First-principles data

[PET-OMat-S (machine-learned potential)] cobalt aluminate (CoAl2O4) (Fd-3m), +3.6% biaxial strain in the (001) plane: V/N = 10.0 Å³/atom
[PBEsol+D3(BJ)] cinnabar (HgS) (P3221), -0.75% biaxial strain in the (10-10) plane (remark: without LO-TO splitting): highest phonon wavenumber at q = 0 (without LO–TO splitting) = 312 cm⁻¹; vs experiment: unstrained HgS (P3121): highest zone-centre phonon 342 cm⁻¹ (Raman and infrared spectroscopy)
[DFT (PBE)] TiPt3Si4 (Pm): ΔEf = -0.61 eV per atom
[DFT (PBE)] NaLi2F3 (P2/m), +0.5% biaxial strain in the (010) plane (remark: doubtful): hole conductivity effective mass (directional harmonic mean) = 2.636 m0
[PET-OMAD-S (machine-learned potential)] K2AgLuCl6 (Fm-3m): ΔEf = -1.66 eV per atom
[DFT-LDA] silver sulfide bromide (Ag3SBr) (R3): ΔEf = -0.21 eV per atom
[r2SCAN meta-GGA] ordered K0.5Li0.5NbO3 (C2), +2.4% biaxial strain in the (001) plane (remark: doubtful): hole conductivity effective mass (directional harmonic mean) = 1.985 m0
[HSE06@PBE] Ga2AlN3 (Immm), -3% uniaxial strain along [100]: calculated smallest direct gap = 2.796 eV; vs experiment: Ga2AlN3 (alloy, P63mc): band gap 4.09 eV (film, photoluminescence peak)
[MACE-MPA-0 (machine-learned potential)] CoAgAl (I4mm): c44 = 67.45 GPa, Voigt-Reuss-Hill Poisson ratio ν_VRH = 0.312, longitudinal wave speed cL in a polycrystal = 4.949 km/s, transverse sound velocity vt of the polycrystalline aggregate = 2.588 km/s, ΘD (elastic) = 357.2 K
[PET-MAD-S 1.6 (machine-learned potential)] ordered Zr0.5Ti0.5Si2 (Amm2), +3% biaxial strain in the (001) plane: V/N = 16.1 Å³/atom
[DFT (PBEsol)] BiSbS3, sheet: lowest zone-center optical phonon frequency (negative if imaginary) = 48.40 cm⁻¹
[GFN1-xTB (tight binding)] SnGeSi (P-3m1), -1.5% uniaxial strain along [11-20]: V/N = 25.8 Å³/atom
[DFT (PBEsol)] Ge5Si7 (Cm), +1% biaxial strain in the (001) plane, other dimensions held: hole conductivity effective mass (directional harmonic mean) = 0.161 m0
[HSE06@PBE] Cd3HgZn2Te6 (P3m1), at 3 GPa: calculated smallest direct gap = 1.184 eV
[SevenNet-l3i5 (machine-learned potential)] CoAl3 (Pm-3m), -1.2% uniaxial strain along [111]: V/N = 13.5 Å³/atom
[PW91] GaSi2 (P-3m1) (remark: doubtful): average DOS within approximately ±0.2 eV of the Fermi level = 0.390 states/eV per atom